Nb3SBr7 (P3m1): theory against experiment

### Lattice constant a
| source | value | notes |
|---|---|---|
| r2SCAN+D3(BJ) | 7.115 Å | calculated |
| lab | 7.101 Å | single crystal, single-crystal X-ray diffraction |

### Lattice constant c
| source | value | notes |
|---|---|---|
| r2SCAN+D3(BJ) | 6.328 Å | calculated |
| lab | 6.304 Å | single crystal, single-crystal X-ray diffraction |